First-principles data

Al$_{Ge}$ in hexagonal-diamond Ge (doped with 2.08% aluminum and biaxially strained by +2.4% in the (0001) plane) was studied in PBEsol, where its lattice parameter a equals 4.102 Å, its lattice parameter c equals 6.559 Å, its mean distance between the dopant and its 4 nearest neighbours equals 2.497 Å and its ΔV$_{atom}$/V$_{atom}$ equals -0.009 %.
WZ InP was studied in HSE03, where its computed E$_{gap}$ equals 1.15 eV. In experiments on InP (P63mc), the band gap is 1.42 eV (nanostructure, 300 K, photoluminescence).
Ge substituting for Al in fluorite-type Al2Cu (space group Fm-3m) (6.25% Ge) was studied in r2SCAN, where its density of states N(E) averaged over approximately E$_F$ ± 0.4 eV equals 0.262 states/eV per atom.
Within SevenNet-l3i5 (machine-learned potential), a (110)-oriented surface of SrCO$_3$ (space group Pnma, #62) (8.4 Å thin film) is found to have a surface energy per unit area of 0.60 J/m2.
Within PBE, a (100)-oriented surface of SrZnPF (space group P4/nmm, #129) (6.1 Å thin film) is found to have a surface energy per unit area of 0.74 J/m2.
TeSe$_{11}$ (space group C2, #5) was studied in r²SCAN+rVV10+SOC, where its CBM effective mass equals 0.21 mₑ.
WSTe (space group P-3m1, #164) was studied in PBE+D3(BJ), where its V/N equals 20.7 Å3/atom.
Within LDA, a 2D slab of SbP$_2$ (space group P2$_1$/m, #11) (2 layers thick) is found to have a density of states N(E) averaged over approximately E$_F$ ± 0.2 eV of 0.208 states/eV per atom.
Within SevenNet-l3i5+D3(BJ) (machine-learned potential), neutral V$_{S}$ in ZrSSe (space group P3m1, #156) (27-atom simulation cell, with respect to the elemental phases) is found to have a formation energy of 3.09 eV.
A sheet of GaS (space group P63mc) (3 layers) was studied in PBE+D3(BJ), where its ionization potential (IP) equals 5.78 eV. Experiment gives GaS (P63/mmc) an ionisation energy of 6.5 eV.
A (11-20)-oriented surface of Pb$_4$SnTe$_5$ (space group R-3m, #166) (9.1 Å thin film) was studied in optB88-vdW, where its electron affinity χ equals 3.95 eV.
The (11-20) surface of Ga2NAs (space group P3m1) (3.6 Å film) was studied in PW91, where its ionization potential (IP) equals 5.23 eV.
Within PBEsol, a (100)-oriented surface of Ni$_3$Fe (space group I4/mmm, #139) (7.0 Å thin film) is found to have a density of states N(E) averaged over approximately E$_F$ ± 0.2 eV of 1.103 states/eV per atom, a spin polarization near E$_F$ of -68.73 % and a largest on-site spin moment of 2.973 μB.
Sr$_{Y}$ in YB$_2$C$_2$ (space group P4/mbm, #127) (site fraction 1/8) was studied in PBE, where its lattice parameter a equals 5.357 Å, its lattice parameter c equals 3.634 Å, its mean distance between the dopant and its 16 nearest neighbours equals 2.782 Å and its ΔV$_{atom}$/V$_{atom}$ equals 1.899 %.
Within HSEsol, neutral Sc$_{i}$ in cubic Sc$_2$O$_3$ (cell size N$_{atoms}$ = 40) is found to have a computed largest gap near E$_F$ of 4.429 eV, a computed HOMO-LUMO gap of 0.000 eV and a largest on-site spin moment of 0.188 μB. Experimentally, undoped Sc2O3 (Ia-3) has a band gap of 5.9 eV (single crystal).
Within HSE06, HfZr$_3$O$_8$ (space group P1, #1) (remark: doubtful: it includes the strain energy of another functional's geometry) is found to have an alloy formation enthalpy from the P21/c parent compounds HfO$_2$ and ZrO$_2$ of 0.683 meV/atom.
ScIn$_2$AlO$_6$ (space group R3, #146) was studied in SevenNet-l3i5 (machine-learned potential), where its V/N equals 11.6 Å3/atom.
A (001)-oriented surface of TiW$_2$ (space group C2/m, #12) (9.0 Å thin film) was studied in LDA, where its density of states N(E) averaged over approximately E$_F$ ± 0.2 eV equals 1.011 states/eV per atom.
The (100) surface of LiAg3 (space group I4/mmm) (4.0 Å film) was studied in PBEsol (remark: doubtful: the k-mesh, or the interpolation on it, may be too coarse), where its density of states N(E) averaged over approximately E$_F$ ± 0.2 eV equals 0.197 states/eV per atom.
Within vdW-DF-C09, LaCoSi (space group P4/nmm, #129) is found to have a computed E$_{gap}$ of 0.00 eV.
A neutral Ga vacancy in Al3GaN4 (space group Pm-3m) (32-atom cell, from the pure elements) was studied in LDA (remark: doubtful: it includes the strain energy of another functional's geometry), where its formation energy equals 4.93 eV.
A (11-20)-oriented surface of Al$_3$N$_2$As (space group P3m1, #156) (8.2 Å thin film) was studied in PBEsol, where its surface energy per unit area equals 0.62 J/m2.
Within PBEsol, neutral H$_{i}$ in Mg$_3$CdF$_8$ (space group Pmmm, #47) (36-atom simulation cell, with respect to the elemental phases) is found to have a formation energy of 2.12 eV.
Within PW91, KAgIn2Se4 (space group I-4) is found to have a computed E$_{gap}$ of 0.54 eV.